cubic SrAuSb (F-43m) was studied in DFT-PBEsol, where its volume equals 27.7 Å³/atom. In experiments on SrAuSb (P63/mmc), the volume is 27.40 Å³/atom (diffraction). Within BEEF-vdW, CrB-type SrSi is found to have a density of states within about 0.4 eV of the Fermi level of 0.396 states/eV per atom. orthorhombic MgZr3N (Pmmm) (-1.2% (100) biaxial strain) was studied in DFT-HSE06, where its computed band gap equals 0.00 eV. rhombohedral Al2NP (R3m) (-3% (0001) biaxial strain) was studied in DFT-HSE06, where its volume equals 14.3 Å³/atom. tetragonal TiNi3Cu2 (P4/mmm) was studied in DFT-PBEsol, where its bulk modulus equals 191 GPa. rhombohedral RbScTe2 (R-3m) (uniaxial strain ε = -0.5% along [1-100]) was studied in mBJ, where its computed band gap equals 1.41 eV. rhombohedral KZn2BS3Cl2 (R32) was studied in DFT-r2SCAN, where its hole mass (harmonic mean over directions) equals 1.038 m_e. NbV2SiC4 (P3m1) was studied in r2SCAN+D3(BJ), where its formation energy equals -0.02 eV/atom. trigonal BaLaAu2Sn2 (P-3m1) (uniaxial strain ε = +1% along [0001]) was studied in DFT-r2SCAN, where its volume equals 29.1 Å³/atom. Within SevenNet-l3i5 (machine-learned potential), Li2BaSnO4 (I-42m) (remark: without LO-TO splitting) is found to have a highest zone-center phonon frequency of 591 cm-1. Within GW (G₀W₀@HSE06), tetragonal AgCuMgSnTe4 (I-4) (uniaxial strain ε = -2% along [001]) is found to have a computed band gap of 0.87 eV. tetragonal Sc2RhPt (P4/mmm) was studied in DFT (LDA), where its density of states within about 0.2 eV of the Fermi level equals 0.566 states/eV per atom and its mean Fermi velocity equals 5.228 10⁵ m/s. Within optB86b-vdW, orthorhombic CaSrGaSi (Amm2) is found to have a density of states within about 0.2 eV of the Fermi level of 0.370 states/eV per atom. Within GFN1-xTB (tight binding), tetragonal Ga3BP4 (P-4m2) (+2.25% (001) biaxial strain) (remark: without LO-TO splitting) is found to have a highest zone-center phonon frequency of 565 cm-1. Within DFT-r2SCAN, monoclinic SrGeNb2O8 (C2/m) (-2% (001) biaxial strain) (remark: without LO-TO splitting) is found to have a highest zone-center phonon frequency of 917 cm-1. trigonal Mg2HgZnSe4 (P3m1) was studied in PET-OMat-S (machine-learned potential), where its volume equals 27.0 Å³/atom. Within r2SCAN+D3(BJ), trigonal HfSSe (P3m1) (+2% (0001) biaxial strain) is found to have a volume of 24.5 Å³/atom. Within DFT-PBEsol, tetragonal HfZrNb2V4Ge4 (I4mm) is found to have a volume of 15.6 Å³/atom. Within DFT-HSE06, AuCd4 (I4/mmm) (remark: doubtful: this method may have relaxed the cell to another structure than the given one) is found to have a density of states within about 0.2 eV of the Fermi level of 0.261 states/eV per atom. Within DFT (LDA), AlPt2Zn2Ga2 (R-3m) (remark: doubtful: it includes the strain energy of another functional's geometry) is found to have a formation energy of -0.42 eV/atom. Within SOGGA11-X, monoclinic AgAuCl4 (C2/c) (-2% (001) biaxial strain) is found to have a computed band gap of 3.76 eV. tetragonal VGaCo2 (P4/mmm) was studied in DFT-r2SCAN, where its net magnetic moment equals 0.50 μB/atom. When VGaCo2 (Fm-3m) is measured, the saturation moment per atom is 0.49 μB. trigonal BaSr2Bi2 (P-3m1) was studied in LDA+SOC, where its computed smallest direct gap equals 0.264 eV. rhombohedral Cs2KAl3Bi3H3 (R3) was studied in r2SCAN+D3(BJ) (remark: doubtful), where its static dielectric constant equals 11.1. Within DFT-PBEsol, In5GaAs2Sb4 (C2) (+1.5% biaxial strain in the (001) plane) is found to have a lowest optical phonon at the zone centre (negative if imaginary) of 40.33 cm⁻¹. akimotoite (MgSiO3) (R-3) (uniaxial strain ε = +1.5% along [0001]) was studied in rigid-ion Morse (force field), where its energy relative to the unstrained cell equals 2.098 meV/atom and its uniaxial stress, positive in tension equals 4.822 GPa. Within DFT-PBEsol, trigonal Ba2SnS3 (P-3m1) is found to have an elastic Debye temperature of 252.0 K. Within DD-r2SCANH, monoclinic Sr2PbO4 (P21/m) is found to have a computed smallest direct gap of 4.368 eV. As measured, Sr2PbO4 (Pbam) has an optical gap of 1.75 eV (roughly, at room temperature, by diffuse reflectance, on a powder). Within rVV10, trigonal TaTi3S4Se4 (P3m1) (at the lattice parameters of TaMo3S4Se4) is found to have a lowest optical phonon at the zone centre (negative if imaginary) of 12.26 cm⁻¹. rhombohedral Cs2AuI (R-3m) was studied in WC, where its mean electron effective mass equals 0.42 m_e. Within DFT-PBEsol, zircon-type YVO4 is found to have an elastic constant C44 of 45.87 GPa, a highest zone-centre vibration of the computed cell of 899.4 cm⁻¹, a Poisson's ratio (Hill average) of 0.337, a longitudinal speed of sound in a polycrystal of 6.925 km/s, a transverse speed of sound in a polycrystal of 3.437 km/s and an elastic Debye temperature of 486.6 K. In experiments on YVO4 (I41/amd), the C44 is 48.3 GPa. In experiments on YVO4 (I41/amd), the Poisson's ratio is 0.33 (single crystal, Nd-doped). gamma-Ge3N4 (Fd-3m) (-1% uniaxial strain along [001]) was studied in DFT-r2SCAN, where its energy relative to the unstrained cell equals 0.951 meV/atom and its uniaxial stress, positive in tension equals -3.078 GPa.